PBE predicts that Mn6Ru2Cu (I4/mmm) has a magnetic moment of 0.00 μ_B/atom.
r²SCAN gives orthorhombic PbCdOCl2 (Pnma, No. 62) a mean atomic volume of 21.9 Å³ per atom.
PBE predicts that cubic OsBe2 (Fd-3m, No. 227) has a magnetic moment of 0.00 μ_B/atom.
r2SCAN+U predicts that trigonal Mn2F3 (P-31m, No. 162) has a magnetic moment of 0.00 μ_B/atom.
r²SCAN predicts that trigonal NbBe2C2 (P-3m1, No. 164) has an enthalpy of formation of -0.36 eV atom⁻¹.
Experimentally, TlPO4 (Cmcm) has a volume of 12.73 Å³/atom (diffraction). r²SCAN gives tetragonal thallium(III) phosphate (I-4, No. 82) a mean atomic volume of 16.3 Å³ per atom.
r2SCAN+U gives monoclinic Ca4NiO5 (C2/m, No. 12) a calculated density of 3.89 g/cm^3 and an E_hull (compound itself excluded from the hull) of 58 meV atom⁻¹.
r2SCANh gives rhombohedral LiAl2NbO6 (R3, No. 146) an enthalpy of formation of -3.01 eV atom⁻¹.